Q: What does HSEsol give for F_O (4-fold site) in HfTiZr2O8 in Fmm2, #42 (1 of 16 replaced)?
A: The calculated largest eigenvalue gap in the neighborhood of the Fermi level is 2.921 eV, the calculated energy gap between occupied and unoccupied states is 2.011 eV, the total spin magnetic moment of the cell is 1 μ_B and the maximum atom-resolved spin moment is 0.875 μ_B.

Task: estimate the DFT-r2SCAN result for a (110)-oriented surface of Fe2CoNiB2 in Fmm2, #42 (film 7.1 angstroms in thickness).
Answer: workfunction 4.40 eV

Task: estimate the HSE06@PBE result for a (110) slab of AlAs (around 12 Å in thickness).
Answer: calculated lowest direct bandgap 2.279 eV

Q: What does MACE-MPA-0 (machine-learned potential) give for HfZr2N3 in I4/mmm, #139?
A: The Voigt–Reuss–Hill shear modulus is 127.6 GPa, the Hill Young's modulus EH is 328.7 GPa, the elastic tensor component C11 is 422.9 GPa, the elastic tensor component C12 is 213.7 GPa, the elastic tensor component C13 is 143.7 GPa and the elastic tensor component C33 is 478.3 GPa.

Task: estimate the SevenNet-0 (machine-learned potential) result for a neutral Sn vacancy (site 1 of 2) in PdAuSn8 in C2 (30-atom cell, from the pure elements).
Answer: E_form 0.34 eV

Q: What does HSE06@PBE give for a (001)-oriented surface of AgP2 in P21/c, #14 (film 18.1 angstroms in thickness)?
A: The electron affinity is 4.88 eV.

Task: estimate the DFT-PBE result for zincite (ZnO).
Answer: ΔEf -1.42 eV/atom
In experiments on it, the formation enthalpy is -348 kJ/mol (zincite, 298 K).

Task: estimate the DFT (LDA) result for a (0001)-oriented surface of hexagonal Na3P in P63/mmc, #194 (film 17.5 angstroms in thickness).
Answer: calculated lowest direct bandgap 0.616 eV

Q: What does MEAM (force field) give for Co3Cu2 in Immm (remark: without LO-TO splitting)?
A: The maximum zone-center phonon frequency (no LO-TO splitting) is 277 cm⁻¹.

Q: What does PET-MAD-S 1.6 (machine-learned potential) give for a (11-20)-oriented surface of WC-type NbN (film 5.9 angstroms in thickness)?
A: The surface formation energy is 3.23 J m-2.

Q: What does DFT-PBE give for a (010) film of NiGe (about 10 Å thick, with Pt for the outermost Ni)?
A: The average nearest-neighbor distance ⟨dNN⟩ is 2.405 Å, the z_max − z_min of the atomic positions is 8.808 Å and the nearest-neighbor distance between a substituted site and the rest of the film is 2.422 Å.

Task: estimate the DFT-PBEsol result for a (001) slab of Ta (around 10 Å in thickness).
Answer: mean density of states in a window of roughly ±0.2 eV centred on EF 0.862 states/eV per atom

Q: What does DFT (LDA) give for Hg_Ga in In3GaO6 in R3, #146 (1 of 4 replaced)?
A: The total spin magnetic moment of the cell is 0.999 μ_B and the maximum atom-resolved spin moment is 0.182 μ_B.

Q: What does MACE-MPA-0 (machine-learned potential) give for Nb_Mo in γ-MoC (1 of 18 replaced)?
A: The substitution energy is -0.35 eV.

Q: What does SevenNet-l3i5 (machine-learned potential) give for MgAl2 in P-3m1, #164?
A: The volume is 18.6 Å³ per atom.

Task: estimate the PET-MAD-S 1.6 (machine-learned potential) result for NbVB4 in Immm, #71.
Answer: volume 8.6 Å³ per atom

Q: What does revPBE+D3(BJ) give for Sn_Al (4-fold site) in sillimanite (Al2SiO5) (1 of 8 replaced) (remark: doubtful: it includes the strain energy of another functional's geometry)?
A: The substitution energy is 6.44 eV.

Task: estimate the DFT-r2SCAN result for the (110) surface of diamond cubic Si in Fd-3m (13.6 Å film, hydrogen-capped).
Answer: ionization potential 4.82 eV

Q: What does DFT-PBEsol give for W2B in I4/mcm, #140?
A: The mean density of states in a window of roughly ±0.4 eV centred on EF is 0.540 states/eV per atom.

Task: estimate the DFT-PBE result for a (110) slab of Ni2HgSi (thickness t ≈ 8 Å (ordered-cell indices), Zn substitution at the outermost Hg sites).
Answer: average nearest-neighbor distance ⟨dNN⟩ 2.410 Å, z_max − z_min of the atomic positions 5.999 Å and nearest-neighbor distance between a substituted site and the rest of the film 2.733 Å

Q: What does SCAN give for a (11-20)-oriented surface of Al2O3 in R3m, #160 (film 6.0 angstroms in thickness) (remark: doubtful: it includes the strain energy of another functional's geometry)?
A: The surface formation energy is 1.35 J m-2.
Measurements on Al2O3 (phase not stated) find a mean surface energy of 0.905 J/m² (polycrystal).

Task: estimate the r2SCAN+rVV10 result for a (11-20)-oriented surface of MoSi3C4 in P3m1, #156 (film 7.7 angstroms in thickness) (remark: doubtful: it includes the strain energy of another functional's geometry).
Answer: surface formation energy 2.71 J m-2

Task: estimate the DFT-PBEsol result for a (0001)-oriented surface of hexagonal close-packed Ge (film 10.0 angstroms in thickness).
Answer: workfunction 4.39 eV
In experiments on Ge (diamond, Fd-3m), the work function is 4.8 eV.

Task: estimate the SevenNet-l3i5 (machine-learned potential) result for CoPtSi2 in Pmc21, #26.
Answer: Voigt–Reuss–Hill shear modulus 50.24 GPa, Hill Young's modulus EH 137.0 GPa and polycrystalline Poisson's ratio ν (Hill average) 0.364

Task: estimate the DFT (LDA) result for MoSeTe in P-3m1, #164.
Answer: calculated lowest direct bandgap 1.275 eV

Q: What does SevenNet-l3i5 (machine-learned potential) give for RuNiSi4 in P4/mmm, #123 (remark: doubtful: it relaxed to a cell whose proportions differ from the given one's by over 8%)?
A: The bulk modulus K is 162 GPa.

Q: What does PET-OMat-S (machine-learned potential) give for the (100) surface of β-Sn in I41/amd (11.9 Å film)?
A: The surface formation energy is 0.37 J m-2.
In the lab, Sn (I41/amd) shows a mean surface energy of 0.685 J/m² (at the melting point).

Task: estimate the optB88-vdW result for GaSc2InO6 in R3, #146.
Answer: volume 11.8 Å³ per atom

Q: What does DFT-r2SCAN give for the (010) surface of AlNbO4 in Pnc2 (9.2 Å film)?
A: The electron affinity is 4.36 eV.

Task: estimate the DFT-PBEsol result for LaCuOS in P4/nmm, #129.
Answer: cell length a 3.939 Å and lattice parameter c 8.380 Å
Measurements on it find a = 3.996, c = 8.517 Å (powder, X-ray diffraction).

Task: estimate the DFT-PBEsol result for In3AlAs4 in R3m, #160.
Answer: cell length a 4.234 Å and lattice parameter c 41.50 Å

Task: estimate the HSE06@PBE result for GaAlO3 in R3c.
Answer: calculated electronic band gap 5.67 eV
In experiments on GaAlO3 (alloy, R-3c), the band gap is 6.45 eV (film, XPS energy-loss onset).